Crystal, Symmetry, Case, Method, Remark, Result, experimental value
Ti2AlSi3, Amm2, "(010) surface, 5.4 Å film", GGA-PBE, -, electronic DOS in a window of about ±0.2 eV centered on the Fermi energy 0.952 states/eV per atom, -
orthorhombic Ni3Pd2(0 0 1) surface, Immm, 20.3 Å film, GGA-PBE, -, specific surface energy 1.6 J/m², -
BP, P63/mmc, -, rev-vdW-DF2, -, volume per atom 16 Å^3/atom, BP (F-43m): volume 11.68 Å³/atom (diffraction)
trigonal SnGe2SeTe2, P3m1, -, r2SCAN meta-GGA, -, effective mass of electrons 0.25 m0, -
PtNiSi2, Pmn21, "(010) surface, 5.4 Å film", GGA-PBEsol, -, density of states at the Fermi level 0.688 states/eV per atom, -
AlB3N4, P-4m2, "Hg substituting for B (site 2 of 2), 16.7% Hg", GGA-PBE, "doubtful: the moment doesn't fit the electron count, so bands are partly filled on this k-mesh", net magnetic moment of the simulation cell (spin only) 0.527 μB; largest local spin magnetic moment μ_spin 0.084 μB, -
rhombohedral Mg2PBr(11-20) surface, R3m, 12.7 Å film, SCAN, -, calculated bandgap energy 1.4 eV, -
hexagonal NiPdSi(10-10) surface, P-62m, 5.3 Å film, GGA-PBE, -, avg. NN distance r_NN 2.332 Å; geometric slab thickness excluding atomic radii 3.957 Å; shortest interatomic distance d_min 2.282 Å, -
Ge2Si, C2/m, -, GGA-PBE, -, calculated minimum vertical band gap 1.070 eV, -
trigonal WTiCN, P3m1, "Ta-on-W substitution, 25% Ta", HSEsol, -, net magnetic moment of the simulation cell (spin only) 3.331 μB; largest local spin magnetic moment μ_spin 0.686 μB, -
hexagonal hafnium monosilicide(10-10) surface, P63/mmc, 6.4 Å film, PW91, -, work function 4.3 eV, -
PbZrS3, Pnma, "(010) surface, 3.7 Å film", DFT-LDA, -, electron affinity (EA) 4.3 eV, -